Q: What does GW (G₀W₀@PBE) give for ordered AlP0.5As0.5 (P-4m2) (strained +3% in shear between [001] and [110])?
A: The calculated smallest direct gap is 2.002 eV.

Q: What does PBEsol give for As1 P1 Ru1 (Pmn21)?
A: The lowest optical phonon at the zone centre (negative if imaginary) is 133.8 cm⁻¹.

Task: estimate the PW91 result for potassium phosphide (K3P) (P63/mmc).
Answer: calculated smallest direct gap 0.321 eV

Q: What does r²SCAN give for Al1 N6 Sc5 (C2/m)?
A: The hole mass (harmonic mean over directions) is 0.366 m_e.

Task: estimate the SevenNet-0 (machine-learned potential) result for Ga4PAs3 (P3m1).
Answer: volume 23 Å³/atom

Task: estimate the r²SCAN result for TaHfW2N4 (Pmm2) (Pmm2 order with 22% unlike pairs).
Answer: lattice constant a 2.925 Å, lattice constant b 5.779 Å, lattice constant c 5.068 Å, density 15.18 g/cm³ and mean distance to the nearest neighbour 2.197 Å

Task: estimate the rVV10 result for Pb5 Si1 Sn2 (R3m).
Answer: density of states within about 0.2 eV of the Fermi level 0.247 states/eV per atom

Q: What does PBE+D3(BJ) give for Hf1 S1 Se1 (P3m1)?
A: The bulk modulus is 38 GPa.

Q: What does PBE give for As4 Ga5 N1 (R3m)?
A: The volume is 21 Å³/atom.

Task: estimate the PBE result for Fe2 O6 Pb1 Ti1 (R3).
Answer: energy of formation -1.7 eV/atom

Q: What does PBEsol give for Cd4HgTe5 (I-4) (-1% biaxial strain in the (001) plane)?
A: The calculated smallest direct gap is 0.337 eV.
When unstrained Cd4HgTe5 (alloy, F-43m) is measured, the band gap is 1.05 eV (300 K, optical transmission).

Q: What does PBEsol give for Ca2 Cd2 Hg1 Mg1 O6 (Cm) (remark: doubtful)?
A: The hole mass (harmonic mean over directions) is 1.746 m_e.

Task: estimate the PET-OMat-S (machine-learned potential) result for Ca1 P2 Pd2 (I4/mmm).
Answer: volume 17 Å³/atom

Q: What does r²SCAN give for PtAu (P-6m2)?
A: The volume is 16 Å³/atom.

Q: What does optB88-vdW give for lanthanum tantalate (LaTaO4) (I-4m2) (+1% strain along [110], no Poisson relaxation)?
A: The calculated band gap is 2.1 eV.

Task: estimate the MACE-MPA-0 (machine-learned potential) result for Cr3 Mo1 Si4 (R3).
Answer: elastic constant C44 111.4 GPa, Poisson's ratio (Hill average) 0.260, longitudinal speed of sound in a polycrystal 7.524 km/s, transverse speed of sound in a polycrystal 4.284 km/s and elastic Debye temperature 599.6 K